First-principles data

PBE0@PBE predicts that Hf1 O6 Si1 Zn2 (space group No. 146) has a theoretical smallest direct gap of 6.316 eV. As measured, Ba2BiTaO6 (R-3) has a band gap of 3.2 eV (film, 40 nm, optical absorption). optB88-vdW gives monoclinic Ba2BiTaO6 a theoretical smallest direct gap of 2.592 eV. Experimentally, unstrained CuScO2 (3-layer polytype, R-3m) has an optical gap of 3.88 eV (powder, UV-vis absorption spectra). GW (G0W0 from PBE) gives copper scandium oxide (CuScO2) (space group No. 166) (using the CuInO2 cell parameters) a theoretical smallest direct gap of 3.559 eV. LDA (VWN) gives Pb7 S2 Se6 Sn1 (space group No. 6) (remark: doubtful: the gap is so narrow that the bands may be crossed or inverted) a theoretical smallest direct gap of 0.102 eV.